First-principles data

[SevenNet-l3i5 (machine-learned potential)] Na3PTe4 [I-43m, #217]: shear modulus (Hill average) = 2.85 GPa, Young's modulus (Hill average) = 8.09 GPa, elastic constant C11 = 24.02 GPa, elastic constant C12 = 13.43 GPa, elastic constant C44 = 1.83 GPa, Poisson's ratio (Hill average) = 0.420
[PBEsol+DMFT] Co2Fe3 [C2/m, #12], (001)-plane biaxial strain: +2.4%: largest lasting moment of a d shell in the paramagnet = 2.208 μB, largest instantaneous moment of a d shell = 2.580 μB
[MACE-MPA-0+D3(BJ) (machine-learned potential)] Mg2LaTaO6 [P21/c, #14]: lowest optical phonon at the zone centre (negative if imaginary) = -58.45 cm⁻¹
[DFT (PBEsol)] α-potassium bifluoride [I4/mcm, #140]: lowest optical phonon at the zone centre (negative if imaginary) = 103.0 cm⁻¹
[DFT (r2SCAN)] AuAg2Sn [C2/m, #12]: volume = 19 Å³/atom
[r2SCAN+rVV10] Nb2PdSi2 [Immm, #71]: volume = 15 Å³/atom
[PBEsol+D3(BJ)+SOC] NaAgF2 [P21/m, #11]: computed band gap = 0.6 eV
[PET-MAD-S 1.6 (machine-learned potential)] Cs2RbIr3S6 [Cm, #8]: energy of formation = -0.8 eV/atom
[DFT (r2SCAN)] orthorhombic BaSi2 [Pnma], -1.6% biaxial strain in the (010) plane: volume = 29 Å³/atom; vs experimental value: unstrained BaSi2 (Pnma): volume = 29.03 Å³/atom (diffraction)
[DFT (PBEsol)] Ti4PtLi [P4/mmm, #123], (110)-plane biaxial strain: -0.8% (remark: without LO-TO splitting): top optical phonon = 400 cm-1
[DFT (r2SCAN)] VWP2 [P-3m1, #164]: volume = 14 Å³/atom
[MACE-MPA-0 (machine-learned potential)] YAg2GaSi [Cmcm, #63]: energy of formation = -0.4 eV/atom
[optB88-vdW] Ag3Sb [Pmmn, #59]: density of states within about 0.2 eV of the Fermi level = 0.223 states/eV per atom
[rev-vdW-DF2] Heusler MnIr2Ga: volume = 14 Å³/atom
[DFT (r2SCAN)] LaNiCuGa [R3m, #160], uniaxially strained by +3% along [1-100], zero transverse strain: mean distance to the nearest neighbour = 2.557 Å, shortest distance from Ga to its first shell of neighbours = 2.463 Å, longest distance from Ga to its first shell of neighbours = 2.587 Å
[DFT (PBEsol)] Au2GaAlO4 [Pmma, #51]: energy of formation = -1.6 eV/atom